Computed values

rhombohedral CeIr3 in R-3m, +0.8% uniaxial strain along [11-20]; r2SCAN; calculated band-gap energy 0.00 eV; vs lab value: unstrained CeIr3 (R-3m): band gap 0 eV (a metal, no gap)
Cr5Au3 in P4/mmm; PBEsol (remark: doubtful); lowest q = 0 optical phonon frequency ν_opt (minus sign if imaginary) 55.96 1/cm
hexagonal zirconium monosulfide in P63/mmc; r2SCAN; V/N 17.7 A^3/atom; vs lab value: ZrS (P4/nmm): volume 19.88 Å³/atom (diffraction)
orthorhombic ordered HgS0.5Se0.5 in Pmmn; LDA (remark: doubtful); density of states within about 0.2 eV of the Fermi energy 0.473 states/eV per atom